Calculated properties

[MACE-MPA-0 (machine-learned potential)] GeSi11 [P3m1]: atomic volume = 21 Å^3/atom
[GLLB-SC] PbGe₃Se₄ [Pm], -1.5% equibiaxial strain in (001): electron effective mass m* = 0.26 m₀
[DFT (PBEsol)] Ta₃WMo₄N₄ [P4mm], (001) biaxial strain, ε∥ = +1.5%, ε⊥ = 0: D(E) averaged from about 0.4 eV below to about 0.4 eV above EF = 0.332 states/eV per atom, mean in-plane normal stress in the tension-positive convention = 11.29 GPa
[HSE06 hybrid DFT] In₂AlAs₂Sb [Imm2]: calculated band gap = 0.8 eV
[rev-vdW-DF2] Li₂ClI [Amm2] (remark: doubtful): harmonic average of the effective mass of holes over crystal directions = 0.577 m₀
[DFT (PBEsol)] Sn₂WSiO₈ [R3m], under 0.5 GPa: electron effective mass m* = 0.67 m₀
[DFT-LDA] SiGe₇ [P3m1], [0001] axis strained uniaxially by -4.5%: frequency of the lowest Γ-point optical mode (negative values denote imaginary frequencies) = 45.49 cm-1
[revPBE] SnC₇ [P-43m], fixed GeC₇ cell: calculated band gap = 1.4 eV
[HSE06@PBE] GeBi₂Te₄, two-dimensional (2D) nanosheet: CBM depth below vacuum = 4.1 eV
[DFT (PBEsol)] Hf₂SnGeO₈ [Immm]: formation energy = -2.7 eV atom⁻¹
[GFN1-xTB (tight binding)] Sn₃Ge₃Si₄ [Imm2], +1.5% strain along the [010] axis, no transverse cell relaxation: E(ε) − E(0) = 1.964 meV atom⁻¹, applied uniaxial stress (σ > 0 for tension) = 1.620 GPa
[DFT (PBEsol)] CeMo2CSi2 [P4/mmm], +1.5% biaxial strain in the (110) plane, other dimensions held: E(ε) − E(0) = 8.300 meV atom⁻¹, mean in-plane normal stress in the tension-positive convention = 5.880 GPa
[HSE06 hybrid DFT] AlN, sheet: CBM depth below vacuum = 2.1 eV
[SCAN] ReTe2 [P63/mmc]: total density of states (TDOS) at EF = 0.720 states/eV per atom
[DFT (PBEsol)] wurtzite GaN [P63mc], +2% uniaxial strain along [0001]: calculated band gap = 1.7 eV [measured: unstrained GaN (wurtzite, P63mc): band gap 3.4 eV (at Γ)]
[DFT (PBE)] ScTaFe₄ [P6₃mc]: formation energy = -0.2 eV atom⁻¹
[DFT (PBEsol)] NbWGe₂Si₂ [Cm], -1% equibiaxial strain in (001): D(E) averaged from about 0.2 eV below to about 0.2 eV above EF = 0.275 states/eV per atom, E(ε) − E(0) = 3.804 meV atom⁻¹, mean in-plane normal stress in the tension-positive convention = -4.086 GPa
[MACE-MPA-0 (machine-learned potential)] ZrNi₃GeSi₃ [Pm]: bulk modulus B = 139 GPa
[SCAN] TiTaGe₂ [P4/mmm] (remark: doubtful: it includes the strain energy of another functional's geometry): formation energy = -0.2 eV atom⁻¹
[r2SCAN meta-GGA] PbMnAs₂ [R3m], under 4 GPa: total magnetic moment per atom = 1.0 μ_B/atom
[DFT (PBEsol)] Ga₂AsCl [Pmn2₁], (001) biaxial strain, ε∥ = +2%, ε⊥ = 0: mean NN distance = 2.440 Å, shortest Cl–neighbor distance in the first coordination shell = 2.500 Å, longest Cl–neighbour distance in the first coordination sphere = 2.594 Å
[DFT (PBEsol)] CoAg [P6₃/mmc]: length of lattice vector a = 2.667 Å, c = 8.922 Å, crystal density = 10.08 g/cm³, mean NN distance = 2.667 Å
[PET-MAD-S 1.6+D3(BJ) (machine-learned potential)] CuInTe₂, two-dimensional (2D) nanosheet: formation energy = -0.1 eV atom⁻¹
[WC] CuFe₂O₄ [Fd-3m]: total magnetic moment per atom = 0.4 μ_B/atom [measured: saturation moment per atom 0.186 μB (spinel, 0 K)]
[DFT (PBEsol)] YScIn₂O₆ [R3]: harmonic average of the effective mass of holes over crystal directions = 1.523 m₀
[DFT (PBEsol)] CdMgSSe [P3m1]: G_VRH = 15.75 GPa, Young's modulus E in the Hill approximation = 43.12 GPa, stiffness matrix element C11 = 77.44 GPa, stiffness matrix element C12 = 46.76 GPa, stiffness matrix element C13 = 40.12 GPa
[r2SCAN meta-GGA] KLaTi₂O₆ [P4/mmm] (remark: doubtful: it includes the strain energy of another functional's geometry): relative energy E_rel (reference: Pmm2 ordering) = 18.51 meV atom⁻¹
[DFT (PBEsol)] Cu3Au-type PtNi₃: stiffness matrix element C12 = 194.5 GPa, stiffness matrix element C44 = 143.2 GPa, max. atomic spin moment ms = 0.720 μ_B, Poisson's ratio (Hill) = 0.309, longitudinal sound speed in the polycrystalline material = 5.338 km/s, vt (polycrystal) = 2.807 km/s
[r2SCAN meta-GGA] B2 NiMn: atomic volume = 12 Å^3/atom [measured: volume 13.23 Å³/atom (diffraction)]
[DFT (PBEsol)] HfSiS [P4/nmm], +2% biaxial strain in the (001) plane: atomic volume = 17 Å^3/atom [measured: unstrained HfSiS (P4/nmm): volume 16.52 Å³/atom (diffraction)]
[HSE06@PBE] Mg₈S₄Se₃Te [P3m1], +2.25% equibiaxial strain in (0001): calculated min. direct gap = 2.131 eV
[r2SCAN+D3(BJ)] CdSnO2 [P4mm], at 2 GPa: length of lattice vector a = 3.861 Å, c = 4.259 Å, crystal density = 6.883 g/cm³, mean NN distance = 2.175 Å